Calculated properties

Within r²SCAN, the Ti_{Nb} defect (site 2 of 3) in Nb5TaN6 (P-6m2, No. 187) (Ti doping level: 6.67%) is found to have a lattice parameter a of 2.947 Å, a c-axis lattice parameter of 17.21 Å, an average of the 6 shortest interatomic distances from the doping site of 2.218 Å and a ΔV_atom/V_atom of -0.574 %.
Within PBE+rVV10L, a sheet of In3AlGa2Se6 is found to have a calculated energy gap of 1.86 eV.
AgYTe2(1 0 0) (P-42_1m, No. 113) (6.9 Å thin film) was studied in GGA-PBE, where its IP equals 5.30 eV.
GeZrO4 (P4/nbm, No. 125) was studied in GGA-PBE, where its electron band mass equals 1.05 mₑ.
Within GGA-PBE, TiO2(0 1 0) (Pnma, No. 62) (7.5 Å thin film) is found to have a calculated energy gap of 3.22 eV. In the lab, bulk TiO2 (anatase, I41/amd) shows a band gap of 3.25 eV.
rutile-type SiO2(1 1 0) (11.9 Å thin film) was studied in GGA-PBE, where its IP equals 7.95 eV. Experimentally, SiO2 (amorphous) has an ionisation energy of 9.4 eV.
Within PBE+D3(BJ), Al2SeS (P6_3mc, No. 186) (remark: without LO-TO splitting) is found to have a top zone-centre optical mode of 479 cm⁻¹.
Within vdW-DF-cx, a nanosheet of tetragonal SnO (2 layers thick) is found to have a cleavage energy of 0.56 J/m².
Within GGA-PBE, L10 ZnPt is found to have a lattice parameter a of 2.875 Å and a c-axis lattice parameter of 3.538 Å. Experimentally, it has a = 2.864, c = 3.51 Å (diffraction).
The Sb_{Se} defect in a sheet of HfSeTe (Sb doping level: 8.33%) was studied in DFT-LDA (remark: doubtful), where its workfunction equals 5.15 eV.
The (11-20) surface of In2GaAlN4 (P3m1) (6.7 Å film) was studied in GGA-PBE, where its average distance from each atom to its closest neighbor equals 1.937 Å, its film thickness (nucleus to nucleus) equals 5.409 Å and its minimum interatomic distance equals 1.813 Å.
Within r²SCAN, anti-CdCl2-type Cs2O(11-20) (R-3m, No. 166) (8.2 Å thin film) is found to have an IP of 2.00 eV.
Ni6FeMn (P4/mmm, No. 123) was studied in DFT-LDA, where its electronic density of states near the Fermi level (within about 0.4 eV) equals 0.801 states/eV per atom, its spin polarization near the Fermi level equals -25.57 % and its largest single-site spin moment (m_max) equals 3.422 μ_B.
hexagonal close-packed Tc(10-10) (7.1 Å thin film) was studied in r²SCAN+rVV10, where its electronic density of states near the Fermi level (within about 0.2 eV) equals 1.038 states/eV per atom.
The (0 0 1) face of reidite (ZrSiO4) (I4_1/a, No. 88) (5.3 Å thin film) was studied in SevenNet-l3i5 (machine-learned potential), where its E_surf equals 0.88 J/m².
A nanosheet of GeSSe (P2/m, No. 10) (3 layers thick) was studied in r²SCAN, where its EA equals 5.83 eV.
Ni2GeSi(1 1 0) (Pmm2, No. 25) (4.6 Å thin film) was studied in GGA-PBE, where its electronic density of states near the Fermi level (within about 0.2 eV) equals 0.405 states/eV per atom.
Within PET-OMAD-S (machine-learned potential), Au2Cs2Br3Cl3 (Fmm2, No. 42) is found to have a volume per atom of 30.8 Å³ per atom.
The Ge_{Bi} defect (next to 2 La, 7 Li and 1 Y) in Bi4YLaLi6 (P2/m, No. 10) (1 in every 8 substituted) was studied in revPBE (remark: doubtful: it includes the strain energy of another functional's geometry), where its substitution energy equals 0.62 eV.
Within PBE+D3(BJ), a nanosheet of ZrSSe (P3m1, No. 156) (1L nanosheet) is found to have a cleavage energy of 0.43 J/m².
Within r²SCAN+rVV10, PdSbSe(0 0 1) (P2_13, No. 198) (12.6 Å thin film) (remark: doubtful: it includes the strain energy of another functional's geometry) is found to have an E_surf of 0.65 J/m².
Within GGA-PBE, In2Mg5 (C2/m, No. 12) is found to have a lattice parameter a of 15.90 Å, a length of lattice vector b of 6.233 Å, a c-axis lattice parameter of 7.428 Å, a ρ of 3.558 g/cm^3, an average distance from each atom to its closest neighbor of 2.981 Å and a β (conventional cell) of 117.1 °.
Within DFT-LDA, the Bi_{Nb} defect in NbWS2Se2 (P3m1, No. 156) (1 in every 4 substituted) (remark: doubtful: it includes the strain energy of another functional's geometry) is found to have a substitution energy of 4.83 eV.
Within GGA-PBEsol, HfCaAs2 (R-3m, No. 166) (biaxially strained by -0.5% in the (0001) plane ({111} in cubic notation)) is found to have an electronic density of states near the Fermi level (within about 0.4 eV) of 0.178 states/eV per atom.
Within PBE0@PBE, S substituting for Se (6-fold site) in a sheet of Sb4Se3Te3 (1 in 6) is found to have an IP of 5.68 eV.
NbTaC2(1 1 0) (P4/mmm, No. 123) (4.5 Å thin film) was studied in optB88-vdW, where its electronic density of states near the Fermi level (within about 0.2 eV) equals 0.415 states/eV per atom.
tetragonal ZrO2(1 0 0) (5.4 Å thin film) was studied in DFT-LDA, where its EA equals 2.53 eV. In the lab, ZrO2 (phase not stated) shows an electron affinity of 2.4 eV.
Within GGA-PBEsol, Th3B2C3 (P2/m, No. 10) is found to have an electronic density of states near the Fermi level (within about 0.4 eV) of 0.411 states/eV per atom.
A nanosheet of 1T-VS2 (4 layers thick) was studied in rev-vdW-DF2, where its cleavage energy equals 0.46 J/m².
Within PBE+D3(BJ), a nanosheet of Mo3S4SeTe (Cm, No. 8) (1L nanosheet) is found to have a formation energy from the elements of -0.73 eV per atom.
Within PBE+rVV10L, the Va_{Be}^0 defect in Be (P6_3/mmc, No. 194) (72-atom simulation cell) is found to have an electronic density of states near the Fermi level (within about 0.4 eV) of 0.092 states/eV per atom.
Within r²SCAN, the (100) surface of D022-TiGa3 (I4/mmm) (7.5 Å film) (remark: doubtful: it includes the strain energy of another functional's geometry) is found to have an E_surf of 1.62 J/m².